First-principles data

When Th3NpN6 in R-3 is calculated with r2SCAN, the mean atomic volume is 17.1 Å³ per atom. We ran r2SCAN on the (001) surface of LaVN3 in P1 (remark: may be polar) and found that its γ_surf is 1.18 J m⁻². When zirconium nitride fluoride in P21/c, no. 14 is calculated with DD-r2SCANH with spin-orbit coupling, the theoretical E_gap is 3.82 eV. When SrMg2Bi2 in P-3m1 is calculated with r2SCAN, the theoretical E_gap is 1.10 eV. We ran r2SCAN+U on chromium tantalate in C2/m, no. 12 and found that its bulk modulus K is 189 GPa. In experiments on CrTaO4 (alloy, P42/mnm), the bulk modulus is 181 GPa. We ran Boltzmann equation in r2SCAN, with Na's mass set to 6.9 on NaTa3O8 in P21/c (temperature: 300, mass of: Na, mass: 6.9) and found that its wave-like tunneling fraction of the lattice thermal conductivity at 300 K from the Boltzmann transport equation in r2SCAN with the mass of one element altered is 12.85 %, its r2SCAN BTE 4ph share of heat-carrying phonon scattering at T = 300 K with mass substitution on one element is 4.4 %, its phonon mean free path at 50% cumulative lattice thermal conductivity at 300 K (BTE, r2SCAN, one element's mass changed) is 47.6 nm, its r2SCAN phonon thermal conductivity in the a direction at 300 K from Boltzmann transport theory with one element's mass artificially altered is 3.45 W/(m·K), its r2SCAN lattice thermal conductivity κ_lat in the b direction at 300 K from the Boltzmann transport equation with one element's mass altered is 5.40 W/(m·K) and its κL along c at 300 K (r2SCAN BTE, mass of one atomic species changed) is 3.11 W/(m·K). We ran r2SCAN+DMFT at 600 K, paramagnetic, with an assumed rate for phonons on CrTi4N5 in I4/m, no. 87 (double counting: following, bands: r2scan, kelvin: 600) (remark: with mostly assumed scattering) and found that its dc resistivity ρ at T = 600 K (DMFT) is 67 μΩ·cm. We ran r2SCAN on magnesium pyroborate in P21/c, no. 14 and found that its mean atomic volume is 9.5 Å³ per atom. Measurements on it find a volume of 9.51 Å³/atom (diffraction). When the (01-11) surface of MgZn4Te5 in P3m1 is calculated with r2SCAN+rVV10, the γ_surf is 0.46 J m⁻². When AgGaSnSe4 in I-4 is calculated with Boltzmann equation in r2SCAN, the Wigner coherence term as a fraction of the total lattice thermal conductivity at 300 K (r2SCAN, Boltzmann transport) is 2.95 %, the max-to-min anisotropy ratio of the phonon thermal conductivity at 300 K from r²SCAN BTE calculations is 1.12, the 300 K lattice thermal conductivity (LTC) in the lowest-κ direction from r2SCAN Boltzmann transport calculations is 2.01 W/(m·K), the ⟨Γ/ω⟩ (phonon BTE, r2SCAN, 300 K) is 2.21 % and the κl,avg (300 K, phonon BTE, r2SCAN) is 2.09 W/(m·K). When ZnBe2Te3 in Cc, no. 9 is calculated with r2SCAN, the ε∞ (r2SCAN) is 7.22. When AgZn2InS4 in I-4 (bands: hse06, direction: fastest, kelvin: 300, field: 100, length: 50) is calculated with ensemble Monte Carlo (on r2SCAN's valleys corrected by HSE06), the average electron transit velocity for the first 50 nm traveled in a 100 kV/cm field is 2.36 10⁷ cm/s and the MC-simulated electron mobility μn along the applied field is 570 cm²/(V s). We ran r2SCAN+rVV10 on the (01-18) La4Te3S surface in R-3m, no. 166 and found that its γ_surf is 0.63 J m⁻². When CaMgBi2 in P4/nmm, no. 129 is calculated with r2SCAN+rVV10, the intraband plasma frequency for a-axis polarisation is 5.82 eV, the plasma energy along the b direction is 5.82 eV, the plasma frequency along the c axis is 0.52 eV and the maximum directional plasma frequency ωp,max is 5.82 eV. When rock-salt barium oxide (start: r²SCAN) is calculated with G0W0@r2SCAN, the min. Eg^dir (G0W0, r2SCAN start) is 3.85 eV and the ΔEg (direct minus fundamental, G0W0 from r²SCAN) is 0.00 eV. As measured, BaO (Fm-3m) has a smallest direct gap of 3.98 eV (NaCl type, single crystal, 2 K, direct gap at X point). When ZrO2 in P42/nmc is calculated with Boltzmann equation in r2SCAN, the Wigner coherence term as a fraction of the total lattice thermal conductivity at 300 K (r2SCAN, Boltzmann transport) is 9.00 %, the max-to-min anisotropy ratio of the phonon thermal conductivity at 300 K from r²SCAN BTE calculations is 1.37, the 300 K lattice thermal conductivity (LTC) in the lowest-κ direction from r2SCAN Boltzmann transport calculations is 4.38 W/(m·K), the ⟨Γ/ω⟩ (phonon BTE, r2SCAN, 300 K) is 5.10 %, the κl,avg (300 K, phonon BTE, r2SCAN) is 5.47 W/(m·K) and the average lattice thermal conductivity at 300 K for a grain size of 20 nm (r2SCAN) is 3.99 W/(m·K). In the lab, it shows a thermal conductivity of 2.3 W/(m K) (TZP ceramic). When the (101) Ag2BeSiS4 surface in I-4, no. 82 is calculated with r2SCAN+rVV10, the γ_surf is 0.63 J m⁻². We ran r2SCAN on TaNb4C5 in I4/m, no. 87 and found that its calculated density is 9.06 g/cm^3, its formation energy with respect to competing phases is 12 meV/atom, its atomisation energy per atom is 7.82 eV per atom and its D(EF) is 0.34 per eV per atom. When CaCdSn2As4 in I-4, no. 82 is calculated with TASK, the theoretical difference between the minimum direct gap and the fundamental gap with the TASK functional is 0.00 eV. When chalcopyrite silver aluminum telluride is calculated with r2SCAN+rVV10, quasi-harmonic to first order, the mean linear thermal expansion coefficient at 300 K from r2SCAN is 6.6 ×10⁻⁶ K⁻¹, the mean linear CTE (300–1000 K, r2SCAN) is 7.1 ×10⁻⁶ K⁻¹, the thermodynamic Gruneisen parameter γth at T = 300 K from the r2SCAN meta-GGA is 0.76, the isochoric temperature derivative of pressure at 300 K from r2SCAN is 0.98 MPa/K, the αa (300 K, r2SCAN) is 10.9 ×10⁻⁶ K⁻¹ and the r2SCAN b-axis CTE at 300 K is 10.9 ×10⁻⁶ K⁻¹. We ran r2SCAN on D0a MoNi3 and found that its modulus of rigidity (G) is 98 GPa and its elastic modulus (E) is 262 GPa. We ran Boltzmann equation in r2SCAN on La2InO2 in I4/mmm, no. 139 (remark: without scattering by spins) and found that its κL,max/κL,min (r2SCAN, 300 K) is 3.65, its smallest principal value of the lattice thermal conductivity tensor at 300 K calculated with the r²SCAN functional is 1.17 W/(m·K) and its κl,avg (300 K, phonon BTE, r2SCAN) is 3.25 W/(m·K). When Sc4SbTe3 in I4/mmm, no. 139 is calculated with r2SCAN, the modulus of rigidity (G) is 36 GPa and the elastic modulus (E) is 91 GPa. When the (11-22) Zr5Sb3O surface in P63/mcm, no. 193 is calculated with PBEsol, the γ_surf is 1.15 J m⁻².